Mo3Cu (space group Cmmm) by DFT-PBEsol => electron-phonon coupling strength λ 0.459, electronic mean free path ℓ at 300 K 8.573 nm
molybdenum(IV) selenide (MoSe2) (space group P42/mnm) by DFT (LDA) (remark: without LO-TO splitting) => top zone-centre optical mode 290 cm-1; vs measured: MoSe2 (bilayer, P63/mmc): highest zone-centre phonon = 354 cm⁻¹ (few layers, 2 layers, 4 K, near-resonant Raman)
RaNaSF (space group P4/nmm) by PET-MAD-S 1.6 (machine-learned potential) => bulk modulus K 42 GPa
SrRuTeO6 (space group P312), -0.8% uniaxial strain along [0001] by hybrid DFT (HSE06) => mean atomic volume 14 Å3/atom
Na2Be2PAs (space group P-6m2) by DFT (r2SCAN) => formation enthalpy -0.6 eV per atom
Cd4SSeTe2 (space group P-42m), +4.5% shear strain between [001] and [100] by hybrid DFT (HSE06) => calculated E_g 1.3 eV
W3Al (space group Pm-3n) by PET-OMAD-S (machine-learned potential) => bulk modulus K 247 GPa
NaNbO2 (space group R3m) by vdW-DF3-opt2 => effective mass of electrons 0.99 mₑ
TiTa2Pt (space group Ama2) by PET-OMAD-S (machine-learned potential) => mean atomic volume 16 Å3/atom
Mg6TiO8 (space group Fm-3m), -0.75% uniaxial strain along [001] by DFT (r2SCAN) => mean atomic volume 10 Å3/atom
W2MoC2Si (space group Amm2) by PBEsol+DMFT => calculated E_g 0.0 eV
CuGaSiSe4 (space group I-4) by DFT (LDA) => effective mass of electrons 0.16 mₑ